DFT results

Hf3Nb5C2N6 [Amm2], -1% biaxial strain in the (001) plane by optB88-vdW → calculated band gap 0.00 eV
ZrWO₅ [Pmm2] by GGA-PBE → calculated band gap 1.27 eV
GeSi₄C₅ [R3m] by PW91 → calculated band gap 1.95 eV
Sb2STe2, sheet, +2.4% biaxial strain in its plane by PBE0@PBE → calculated band gap 1.93 eV
MoCrS₂Se₂ [P3m1], -1.2% biaxial strain in the (0001) plane by vdW-DF-C09 → calculated band gap 0.18 eV
BaSrCu₄O₄ [I-4m2] by revPBE → calculated band gap 1.67 eV
Ge₃Si₃N₈ [Cc] by HSE06@PBE → calculated band gap 4.57 eV
chalcopyrite zinc silicon arsenide, -3% biaxial strain in the (001) plane, other dimensions held by GGA-PBEsol → calculated band gap 0.99 eV; vs lab value: unstrained ZnSiAs2 (chalcopyrite, I-42d): band gap = 1.74 eV (300 K)
TaNbO₅ [Pm] by GGA-PBE → calculated band gap 1.77 eV
Li₂CoCl₄ [Cmmm], -4.5% biaxial strain in the (001) plane by HSE → calculated band gap 4.05 eV
WMo₃Se₄Te₄ [P-6m2], +1% biaxial strain in the (0001) plane by LDA → calculated band gap 0.00 eV
Ge₉Si [R3m] by GGA-PBE → calculated band gap 0.34 eV
HfTiV₂O₈ [Cm], +2.4% biaxial strain in the (010) plane by GGA-PBEsol (remark: doubtful: the gap is so narrow that the bands may be crossed or inverted) → calculated band gap 0.10 eV
Mo₂Pt₄NiSi₅ [Pm], -2% uniaxial strain along [001] by GGA-PBEsol → calculated band gap 0.00 eV
Pb₂SSe [R-3m], +1% biaxial strain in the (0001) plane by GGA-PBE → calculated band gap 0.50 eV; vs lab value: unstrained PbS0.5Se0.5 (alloy, Fm-3m): band gap = 0.33 eV (300 K)
Ni₆PSn₂ [P-62m], on the lattice of Ni6BSn2 by GGA-PBE → calculated band gap 0.00 eV